First-principles data

SOGGA gives HfRuGe [Pnma, No. 62] a density of states N(E) averaged over approximately E$_{F}$ ± 0.4 eV of 0.440 states/eV per atom.
PBEsol predicts that CaTiPb$_{2}$O$_{6}$ [P4mm, No. 99] ((001) in-plane biaxial strain of +1.5%) has a harmonic average of the effective mass of holes over crystal directions of 0.760 m_e, a total energy per atom referenced to zero strain of 1.925 meV/atom and an average in-plane stress (σ$_{xx}$ + σ$_{yy}$)/2 (tensile > 0) of 1.387 GPa.
HSE06 gives Ga3AlN2Sb2 [Pm] a computed E$_{gap}$ of 0.00 eV.
r²SCAN gives Ca$_{3}$Mg [Cmcm, No. 63] a formation energy per atom of -0.01 eV per atom.
PBEsol gives Ir$_{2}$HgGa [P4$_{2}$/mmc, No. 131] an atomic volume of 15.4 A^3/atom.
LDA gives V$_{5}$B$_{6}$ [Cmmm, No. 65] a density of states N(E) averaged over approximately E$_{F}$ ± 0.4 eV of 0.379 states/eV per atom.
Experiment gives SrAgAs (P63/mmc) a Debye temperature of 220 K (single crystal, calorimetric, low-temperature Cp/T fit with T^3 and T^5 terms). HSE06 gives SrAgAs [Immm, No. 71] a transverse elastic wave velocity in the polycrystal of 2.250 km s⁻¹ and a Θ$_{D}$ (elastic) of 252.7 K.
r²SCAN predicts that CdZn$_{2}$STe$_{2}$ [C222, No. 21] ((001) in-plane biaxial strain of -1%) has a total energy per atom referenced to zero strain of 1.380 meV/atom and an average in-plane stress (σ$_{xx}$ + σ$_{yy}$)/2 (tensile > 0) of -0.906 GPa.
PBEsol predicts that FeIn2S4 [I-4] has a density of states N(E) averaged over approximately E$_{F}$ ± 0.2 eV of 0.524 states/eV per atom, a near-E$_{F}$ spin polarization of -99.99 % and a highest spin moment of any atom of 3.174 Bohr magnetons.
MACE-MPA-0 (machine-learned potential) gives Hf$_{7}$Ru [I4/mmm, No. 139] (remark: doubtful: it relaxed to a cell whose proportions differ from the given one's by over 8%) a lowest zone-center optical phonon frequency (negative if imaginary) of 23.48 1/cm.
LDA predicts that MnFe2Al4 [R-3m] (at 20 GPa) (remark: doubtful) has a density of states N(E) averaged over approximately E$_{F}$ ± 0.4 eV of 0.497 states/eV per atom and a highest spin moment of any atom of 2.411 Bohr magnetons.
r²SCAN gives Co$_{2}$CuAl [P4/mmm, No. 123] (with the lattice vectors of Ru$_{2}$CuAl) a total magnetic moment per atom of 0.68 μ_B/atom.
r²SCAN+SOC predicts that Nb10PdPt [C2/m] has a formation energy per atom of -0.19 eV per atom.
HSE06 predicts that chalcopyrite AgAlS$_{2}$ (shear strain of +1.5% between the [110] and [001] directions) has an effective mass of electrons of 0.24 m_e.
rev-vdW-DF2 gives HCl [I4mm, No. 107] (at 1.5 GPa) a Voigt–Reuss–Hill shear modulus of 6.17 GPa, a Young's modulus E in the Hill approximation of 16.20 GPa, an enthalpy relative to the Pnma phase of 40.46 meV/atom and a Poisson's ratio (Voigt–Reuss–Hill average) of 0.314.
PET-OMAD-S (machine-learned potential) predicts that Rb$_{4}$KNaSb$_{2}$ [P-6m2, No. 187] has a Voigt–Reuss–Hill shear modulus of 6.90 GPa, a Young's modulus E in the Hill approximation of 17.46 GPa, a c$_{11}$ of 23.49 GPa, a c$_{12}$ of 9.86 GPa, a c$_{13}$ of 5.60 GPa and a c$_{33}$ of 22.75 GPa.
PET-OMat-S (machine-learned potential) predicts that Mn2CuC [R-3m] has a c$_{44}$ of 63.19 GPa, a Poisson's ratio (Voigt–Reuss–Hill average) of 0.286, a polycrystalline P-wave velocity of 5.702 km s⁻¹, a transverse elastic wave velocity in the polycrystal of 3.119 km s⁻¹ and a Θ$_{D}$ (elastic) of 468.5 K.
PBEsol gives Rh$_{5}$Al$_{3}$ [Cmmm, No. 65] ((001) in-plane biaxial strain of +1%) an atomic volume of 13.5 A^3/atom.
LDA predicts that KMnAs [P4/nmm] (at 4.5 GPa) has a density of states N(E) averaged over approximately E$_{F}$ ± 0.2 eV of 0.537 states/eV per atom, a near-E$_{F}$ spin polarization of 21.42 % and a highest spin moment of any atom of 1.478 Bohr magnetons.
PBEsol gives ZrTi$_{2}$Pt$_{2}$NiGe$_{3}$ [P1, No. 1] (56% unlike-species pairs, P1 ordering) a harmonic average of the effective mass of holes over crystal directions of 0.732 m_e, a Voigt–Reuss–Hill shear modulus of 70.04 GPa, a Young's modulus E in the Hill approximation of 183.4 GPa, a highest Gamma-point phonon wavenumber of the calculated cell of 295.7 1/cm, a total-energy difference E − E(ordered Cm) of -2.533 meV/atom and a Poisson's ratio (Voigt–Reuss–Hill average) of 0.309.
PBEsol0 gives MgBeSi$_{2}$P$_{4}$ [I-4, No. 82] a computed E$_{g}$ (direct) of 2.493 eV.
When unstrained SiC (α, hexagonal, P63mc) is measured, the hole mass is 1 m_e. r²SCAN predicts that 15R-SiC (ε_[1-100] = -1.6%, uniaxial) has a harmonic average of the effective mass of holes over crystal directions of 0.670 m_e, a total energy per atom referenced to zero strain of 4.235 meV/atom and an axial stress under uniaxial loading (tensile positive) of -8.159 GPa.
HSE06 gives In$_{4}$GaScN$_{6}$ [Pmm2, No. 25] a computed E$_{g}$ (direct) of 1.486 eV.
PET-OMat-S (machine-learned potential) gives MgPd$_{5}$Al$_{2}$ [I4/mmm, No. 139] a c$_{44}$ of 72.13 GPa, a Poisson's ratio (Voigt–Reuss–Hill average) of 0.323, a polycrystalline P-wave velocity of 4.887 km s⁻¹, a transverse elastic wave velocity in the polycrystal of 2.501 km s⁻¹ and a Θ$_{D}$ (elastic) of 337.6 K.